Calculated properties

formula, space group, case, method, remark, result, experimental value
GdLuO3, P6_3/mmc, at the lattice parameters of GdScO3, mTASK, -, highest spin magnetic moment among all atomic sites 6.756 μB, -
mu-Nb6Co7, R-3m, "+2% uniaxial strain along [0001], other dimensions held", DFT (PBEsol), doubtful, highest spin magnetic moment among all atomic sites 0.032 μB; spin polarization ratio near the Fermi energy -2.74 %, -
SrMnSO6, P312, -, PBEsol+SOC, -, highest spin magnetic moment among all atomic sites 2.641 μB; magnitude of the largest atomic orbital magnetic moment 0.019 μB, -
AgMnInTe3, Cm, moments aligned in the same direction, DFT-LDA, -, highest spin magnetic moment among all atomic sites 4.037 μB, -
Na2AuCoO4, Pm, -, DFT (PBEsol), -, highest spin magnetic moment among all atomic sites 1.493 μB, -
Sr3HfTiMnO9, P3m1, at the lattice parameters of Ba3HfTiMnO9, DFT (PBEsol), -, highest spin magnetic moment among all atomic sites 2.675 μB, -
LaCmBr3Cl3, P-6, +1.5% axial strain in the [11-20] direction, MVS, -, highest spin magnetic moment among all atomic sites 6.578 μB, -
SrNiO2, Cmcm, at the lattice parameters of SrZnO2, HSE06 hybrid DFT, -, highest spin magnetic moment among all atomic sites 1.707 μB, -
FeNiMn2O6, R3, -, SCAN, not the ground state, highest spin magnetic moment among all atomic sites 3.863 μB, -
RbCuMnTe2, I-4m2, +1.2% axial strain in the [001] direction, HSE06 hybrid DFT, -, highest spin magnetic moment among all atomic sites 4.449 μB; strain energy 0.308 meV atom⁻¹; uniaxial stress (tension positive) 0.343 GPa, -
GeTiSe3, R-3, -, r2SCAN+D3(BJ), doubtful, highest spin magnetic moment among all atomic sites 0.450 μB, -
C12H11Cl3CoN6, P-1, at 2 GPa, r2SCAN+SOC, -, highest spin magnetic moment among all atomic sites 2.552 μB; magnitude of the largest atomic orbital magnetic moment 0.089 μB, -
BaLaFeAsO6, Cm, -, HSE06 hybrid DFT, -, highest spin magnetic moment among all atomic sites 3.658 μB, -
MgMn2SnO6, R3, -, r2SCAN meta-GGA, -, highest spin magnetic moment among all atomic sites 4.254 μB, -
Sr2CuF6, Cmce, +1% axial strain in the [100] direction, PBEsol+U, -, highest spin magnetic moment among all atomic sites 0.741 μB, -
NdAs2O4Cl, P4/mmm, -, PBEsol+SOC, -, highest spin magnetic moment among all atomic sites 2.673 μB; magnitude of the largest atomic orbital magnetic moment 1.864 μB, -
Pb2FeNbO6, Fm-3m, on the lattice of Pb2AlNbO6, r2SCAN meta-GGA, -, highest spin magnetic moment among all atomic sites 4.113 μB, "unstrained PbFe0.5Nb0.5O3 (alloy, rhombohedral perovskite, R3): ordered moment 2.55 μB (polycrystal, for Fe, 4.2 K, neutron diffraction)"
SrFeAlSe4, P4/nbm, under an applied pressure of 3 GPa, M06-SX, -, highest spin magnetic moment among all atomic sites 3.914 μB, -
KNaMnH6, F-43m, -, N12-SX, -, highest spin magnetic moment among all atomic sites 2.914 μB, -
KNaMnCl6, C2, spins parallel, HSE06 hybrid DFT, -, highest spin magnetic moment among all atomic sites 3.074 μB, -
Ba2PbMnO6, P-3m1, UUD spin structure, HSE06 hybrid DFT, "doubtful: differences from other cells or methods may come from unequal k-meshes, smearings or other settings", highest spin magnetic moment among all atomic sites 2.975 μB, -
Sr2FeWO6, Fm-3m, spins ferromagnetic, HSE12s, "doubtful: the run may have ended in a false, metastable or unconverged electronic or spin state", highest spin magnetic moment among all atomic sites 0.000 μB, "Sr2FeWO6 (P21/c): ordered moment 3.86 μB (for Fe, 10 K, neutron powder diffraction)"
double perovskite Ba2NiWO6, -, -, LDA+U, -, highest spin magnetic moment among all atomic sites 1.784 μB, "ordered moment 2.3 μB (perovskite, for Ni, neutron diffraction)"
SrCrF6, R-3m, -, HSE06 hybrid DFT, "doubtful: the run may have ended in a false, metastable or unconverged electronic or spin state", highest spin magnetic moment among all atomic sites 2.094 μB, -
Cs2Fe3ZrF12, C2/m, -, PBE+U, -, highest spin magnetic moment among all atomic sites 3.780 μB, -
U2RuGa8, P4/mmm, "uniaxially strained by +2.4% along [001], zero transverse strain", DFT-LDA, not the ground state; doubtful, highest spin magnetic moment among all atomic sites 1.232 μB, -
VMo2Se4Te2, P3m1, at the lattice parameters of NbMo2Se4Te2, TM, -, highest spin magnetic moment among all atomic sites 1.002 μB, -
Ni4SnSiO8, F-43m, "two-up, two-down spin sequence", r2SCAN meta-GGA, -, highest spin magnetic moment among all atomic sites 1.665 μB; ΔE with respect to the FM-start solution 11.84 meV per Ni atom, -
ScTiTa2O8, P2, at the lattice parameters of LuScTa2O8, HSE06 hybrid DFT, -, highest spin magnetic moment among all atomic sites 0.886 μB, -
rock-salt CoO, -, +1.6% equibiaxial strain in (110), HSE06 hybrid DFT, not the ground state, highest spin magnetic moment among all atomic sites 2.706 μB, "unstrained CoO (Fm-3m): ordered moment 3.8 μB (for Co, bulk)"
Na2ScTiO4, P2/m, "+2.4% biaxial strain in the (001) plane, other dimensions held", HSE06 hybrid DFT, -, highest spin magnetic moment among all atomic sites 0.871 μB, -
EuRhGe3, I4mm, -, DFT (PBEsol), -, highest spin magnetic moment among all atomic sites 6.470 μB, -